Calculated properties

compound & symmetry & system & functional & V/N [A^3/atom] & measured \\
\hline
tetragonal Ni$_{15}$Al$_{4}$Ge & P4/mmm, #123 & - & GGA-PBE & 11.3 & - \\
rhombohedral Mg$_{2}$BVO$_{6}$ & R3, #146 & uniaxial [11$\bar{2}$0] strain of -1.5% & PET-MAD-S 1.6 (machine-learned potential) & 9.4 & - \\
LiAg2 & P-62m & - & RPBE & 17.2 & - \\
wurtzite indium(III) nitride & P6$_{3}$mc, #186 & under biaxial strain of +1% in the (11$\bar{2}$0) plane & GFN1-xTB (tight binding) & 17.6 & unstrained InN (P63mc): volume 15.39 Å³/atom (diffraction) \\
orthorhombic Ge$_{2}$Si$_{3}$ & Imm2, #44 & - & MACE-MPA-0 (machine-learned potential) & 21.5 & - \\
NiAs-type molybdenum mononitride & - & under biaxial strain of -1% in the (0001) plane & GGA-PBEsol & 9.7 & unstrained MoN (P63mc): volume 10.01 Å³/atom (diffraction) \\
cubic Rb$_{3}$PBr$_{6}$ & Fm$\bar{3}$m, #225 & - & GGA-PBE & 39.6 & - \\
open-framework Si (Si24) & Cmcm & at 6 GPa & GFN1-xTB (tight binding) & 22.2 & Si (Fd-3m) at ambient pressure: volume 20.02 Å³/atom (300 K, diffraction) \\